Computed values

HSE06 predicts that Ta5Se4 (I4/m) has an average volume per atom of 18.3 A^3/atom.

rigid-ion Morse (force field) gives MgO (#221) (under 8 GPa pressure) an average volume per atom of 8.6 A^3/atom. Experiment gives MgO (Fm-3m) at ambient pressure a volume of 9.33 Å³/atom (298 K, diffraction).

r2SCAN gives Mg<sub>2</sub>Ge<sub>2</sub>Sb<sub>3</sub>P (#5) an average nearest-neighbor distance at the 4-coordinate Mg site of 2.753 Å.

PBEsol+D3(BJ) gives SeS (P1) (+1% biaxial strain in the (001) plane) (remark: doubtful) a reciprocal of the direction-averaged inverse hole effective mass of 0.834 m0.

SevenNet-0 (machine-learned potential) gives La<sub>6</sub>Co<sub>2</sub>Mn (#162) an average volume per atom of 31.2 A^3/atom.

PBEsol predicts that Mg<sub>4</sub>ZnS<sub>4</sub>Se (#160) has a calculated lowest direct band-gap energy E<sub>dir</sub> of 2.143 eV.

r2SCAN gives CaBi<sub>2</sub>S<sub>4</sub> (#97) an average volume per atom of 26.2 A^3/atom.

SevenNet-l3i5 (machine-learned potential) predicts that ThOF<sub>2</sub> (#59) has an average volume per atom of 12.8 A^3/atom.

EV93 gives ordered Al<sub>0.25</sub>In<sub>0.75</sub>S (#9) a calculated energy gap of 1.71 eV.

SevenNet-l3i5 (machine-learned potential) gives LuIn<sub>3</sub> (#221) a polycrystalline P-wave velocity of 2.796 km/s, a transverse wave speed c<sub>T</sub> in a polycrystalline solid of 1.149 km/s and an elastic Debye temperature θ<sub>D</sub> of 133.3 K. Experiment gives it a Debye temperature of 151 K (AuCu3 type, single crystal, Bloch-Grüneisen fit to resistivity).

PET-MAD-S 1.6 (machine-learned potential) gives Al3BNP3 (Cm) (-2% biaxial strain in the (010) plane) an average volume per atom of 15.2 A^3/atom.

r2SCAN gives BaYbFe<sub>4</sub>O<sub>7</sub> (#82) (remark: 4f levels left out) a calculated energy gap of 0.24 eV.